Simulation summary

GeSi2C2Sn (Imm2), at 9 GPa; PBEsol+D3; average DOS within approximately ±0.2 eV of the Fermi level 0.226 states/eV per atom
WRe3S4Te4 (R3m); r2SCAN+SOC (remark: doubtful: it includes the strain energy of another functional's geometry); heat of formation -0.45 eV atom⁻¹
ZnGa2As2 (Cmmm); DFT (r2SCAN) (remark: doubtful: the k-mesh, or the interpolation on it, may be too coarse); average DOS within approximately ±0.2 eV of the Fermi level 0.365 states/eV per atom
Li2AuBi (Fm-3m); PET-OMat-S (machine-learned potential); volume per atom 18.7 A^3/atom; vs expt.: Li2AuBi (F-43m): volume 18.38 Å³/atom (diffraction)
V2Al (P42/mnm); DFT (r2SCAN); volume per atom 13.8 A^3/atom
CoPt (Pm-3m); DFT (PBE); volume per atom 13.7 A^3/atom; vs expt.: CoPt (P4/mmm): volume 13.34 Å³/atom (diffraction)
Ti6NbN7 (R-3m); DFT (r2SCAN); average DOS within approximately ±0.4 eV of the Fermi level 0.422 states/eV per atom
LiCrS2 (C2/m); DFT (PBEsol); aggregate shear-wave velocity V_S 3.631 km s⁻¹; θ_D from elastic constants 486.2 K